rhombohedral Al4C3 (R-3m); r²SCAN; density: 2.98 g/cm³; energy above competing phases: -220 meV/atom; cohesive energy: 5.54 eV/atom [experiment: density 2.99 g/cm³ (theoretical density)]
Sr3MnRuO7 (I4mm); r²SCAN (remark: the magnetic order is undecided); net magnetic moment: 0.00 μB per atom
K2GeBr6 (Fm-3m); HSEsol; volume: 30.4 Å³ per atom
wurtzite CoO (P6_3mc); r2SCAN+U+rVV10; density: 5.26 g/cm³ [experiment: CoO (fcc, Fm-3m): density 6.45 g/cm³]
SrSnS2 (P2_1/c); r2SCAN+rVV10; net magnetic moment: 0.00 μB per atom
LiCl·H2O (Cmcm); r2SCAN+D3; volume: 10.8 Å³ per atom [experiment: volume 11.26 Å³/atom (173 K, diffraction)]
CsWNF4 (P4cc); r²SCAN; formation energy: -2.50 eV per atom
Rb2CaH4 (I4/mmm), compare: mixture; LDA; volume in LDA: 19.38 Å³ per atom; formation energy in LDA: -0.448 eV per atom [experiment: volume 21.43 Å³/atom (diffraction)]
AgCo3CrS5 (R3m); r²SCAN; calculated least direct gap: 0.82 eV
Na2LaBiS4 (I-4m2); HSE06 with spin-orbit coupling; excess of the least direct gap over the band gap by HSE06 with spin-orbit coupling: 0.02 eV; narrowing of HSE06's band gap by spin-orbit coupling: 1.05 eV
TlLuZr3S8 (R-3m); HSE06; calculated least direct gap: 1.54 eV
EuYb2P2 (P-3m1); r²SCAN; net magnetic moment: 1.40 μB per atom